We ran DFT-r2SCAN on Fe3Pd8 [C2/m, No. 12] and found that its maximum on-site magnetic moment is 3.52 Bohr magnetons, its magnetization is 0.90 T, its magnitude of the spin polarization at the Fermi level is 50 % and its lowest energy among non-FM spin configurations, referenced to FM is 40 meV per magnetic atom.

When the Se vacancy in ordered Rb0.25K0.75Cu3Se2 [R-3m, No. 166] is calculated with the study of a defect in HSE06 (on r2SCAN's structures), the HSE06-calculated depth of the deepest anion vacancy defect level, measured from the nearer of the VBM and CBM is 0.12 eV and the HSE06 donor charge transition level below the conduction band minimum is 1.91 eV.

When ScNbGe2 [Pmn2_1, No. 31] is calculated with r2SCAN+rVV10, the bulk modulus K is 134 GPa.

We ran DFT-r2SCAN on a (511)-oriented surface of pyrite CuS2 and found that its surface energy γ is 0.43 J/m².

When KNb3O8 [Pmmn] is calculated with DFT-HSE06, the E_form is -2.72 eV/atom.

We ran r2SCAN+U on Ba4Sr2Mg2MnHfMo2O18 [Immm] and found that its maximum on-site magnetic moment is 2.62 Bohr magnetons, its magnetization is 0.00 T and its lowest energy among non-FM spin configurations, referenced to FM is -3.1 meV per magnetic atom.

We ran DFT-r2SCAN on Mg3Zr4N7 [I4/mmm, No. 139] and found that its modulus of elasticity in shear is 161 GPa and its Young's modulus (Y) is 389 GPa.

We ran DFT-r2SCAN on a (211)-oriented surface of Si and found that its surface energy γ is 1.66 J/m². As measured, Si (Fd-3m) has a surface energy of 1.24 J/m² (single crystal, solid-vapour).

We ran DFT-HSE06 on TmCuW2O8 [P2/c, No. 13] and found that its mean atomic volume is 12.2 Å3/atom. In experiments on TmCuW2O8 (P2/c), the volume is 12.11 Å³/atom (diffraction).

We ran DFT-r2SCAN on BePdI4 [Ibam] and found that its ρ is 4.25 g/cm3, its formation energy ΔEcp relative to the most competing phases is 24 meV/atom and its cohesive energy is 2.61 eV/atom.

When the (110) surface of CoRuAl2 [Fm-3m] is calculated with RPBE, the adsorption energy of atomic hydrogen at the GGA-RPBE level is -0.58 eV.

When NaLiO [Pnma, No. 62] is calculated with DFT-r2SCAN, the mean atomic volume is 12.1 Å3/atom.